Formula; Space group; System; Functional; Remark; Result; lab value
Fe2Ga5; P4/mbm; -; DFT (r2SCAN); -; "shear modulus 55 GPa; Young's modulus 140 GPa"; -
As1 C1 Hf2(10-10); P6_3/mmc; -; DFT (r2SCAN); -; work function 4.18 eV; -
Mo20ZnB11; P422; no spin; DFT (r2SCAN); -; volume 12.0 Å³/atom; -
N2 Zn1 Zr1; I4_1/amd; -; hybrid DFT (HSE06); -; computed band gap 1.73 eV; -
Co1 Fe1 Si1; Pnma; j: 1.0, double counting: fixed, kelvin: 600; r²SCAN+DMFT at 600 K with J = 1 eV and a fixed double counting, paramagnetic; -; "paramagnet's gap by DMFT 0.0 eV; largest instantaneous local moment along one axis by DMFT 2.04 μB"; -
zirconium molybdate (ZrMo2O8); C2/c; -; hybrid DFT (HSE06); -; "computed least direct gap 4.53 eV; density 4.74 g/cm³; energy above competing phases 38 meV/atom"; density 4.771 g/cm³ (monoclinic, powder, X-ray density, X-ray diffraction)
Ag1 Ba1 Tl3; I4mm; -; DFT (r2SCAN); -; volume 30.4 Å³/atom; -
Nd3 Pd5 Sn5; C2/m; -; DFT (r2SCAN); -; "density 9.13 g/cm³; energy above competing phases 11 meV/atom; states at Fermi level 0.39 per eV per atom"; -
Ag8 Al7 Cd16 O32 Pt1; Cm; -; DFT (r2SCAN); -; energy of formation -1.49 eV/atom; -
Au1 Ge32 Si31(110); P-43m; -; DFT (r2SCAN); -; surface energy 1.34 J/m2; -
Al15Ge16WO48; P312; -; DFT (r2SCAN); the magnetic order is undecided; net moment 0.04 μB/atom; -
La3Ru; Pnma; (010) surface; DFT (r2SCAN); -; surface energy 0.69 J/m2; -
Nb4 W3; R-3m; -; DFT (r2SCAN); -; volume 16.9 Å³/atom; -
Co2 Lu2 Mn1(011); Immm; -; DFT (r2SCAN); -; surface energy 1.64 J/m2; -
B3 Ca4 Li1 N6; Im-3m; -; DFT (r2SCAN); -; volume 12.7 Å³/atom; volume 12.86 Å³/atom (diffraction)
K3 Sn1 Te3; P2_1/c; -; r²SCAN+rVV10; -; volume 39.5 Å³/atom; volume 40.08 Å³/atom (diffraction)